Calculated properties

At the HSE06 level, MoP in P63/mmc shows an atomic volume of 14.1 Å3/atom. In experiments on MoP (P-6m2), the volume is 14.35 Å³/atom (diffraction).
At the vdW-DF-C09 level, ZrNi2Sb in Fm-3m, No. 225 (remark: doubtful: it includes the strain energy of another functional's geometry) shows a formation energy per atom of -0.41 eV per atom.
At the revTPSS level, Zr2MoGe2 in P4/mbm (+3% biaxial strain in the (100) plane) (remark: doubtful: the k-mesh, or the interpolation on it, may be too coarse) shows a N(E) within ~0.2 eV of E_F of 0.333 states/eV per atom.
According to r2SCAN, NdCuIn3 in I4mm, No. 107 has a N(E) within ~0.2 eV of E_F of 1.089 states/eV per atom, a degree of spin polarisation around E_F of 68.65 % and a maximum site-projected spin moment of 2.978 Bohr magnetons.
At the PET-MAD-S 1.6 (machine-learned potential) level, Zn2Hg2SSe3 in P3m1, No. 156 shows an elastic constant C44 of 17.14 GPa, a Voigt-Reuss-Hill Poisson ratio ν_VRH of 0.338, a longitudinal wave speed c_L in a polycrystal of 3.504 km s⁻¹, a polycrystalline transverse sound velocity of 1.732 km s⁻¹ and a Debye temperature derived from elastic moduli of 197.4 K.
According to PET-OMat-S (machine-learned potential), NiZrGeAs in P4/nmm (+0.75% shear strain between [110] and [001]) has an E(ε) − E(0) of 0.242 meV per atom and a shear stress τ of 0.636 GPa.
According to HLE16, pyrochlore bismuth stannate ((110)-plane biaxial strain: -2%) has a calculated band-gap energy of 3.85 eV. As measured, unstrained Bi2Sn2O7 (phase not stated) has an optical gap of 2.75 eV (Tauc plot, hydrothermal powder, UV-vis diffuse reflectance).
At the HSE06 level, InAl5As5Sb in Cm, No. 8 (uniaxial strain ε = +0.8% along [010]) shows an atomic volume of 24.8 Å3/atom.
According to PBEsol, In3GaPAs3 in Cm (-1% biaxial strain in the (001) plane) has an E(ε) − E(0) of 1.846 meV per atom and an average of the two in-plane principal stresses (tension taken as positive) of -1.041 GPa.
At the BLYP level, hcp zinc shows a N(E) within ~0.2 eV of E_F of 0.189 states/eV per atom and a mean carrier speed at the Fermi energy of 14.29 10⁵ m/s.
According to PET-OMat-S (machine-learned potential), CrNi2Al3 in P4/mmm, No. 123 (remark: not the ground state) has an atomic volume of 12.6 Å3/atom.
According to r2SCAN, UPd2Al3 in P6/mmm (remark: not the ground state) has a bulk elastic modulus of 125 GPa. Experiment gives UPd2Al3 (P6/mmm) a bulk modulus of 159 GPa (powder, 295 K, synchrotron XRD in diamond anvil cell).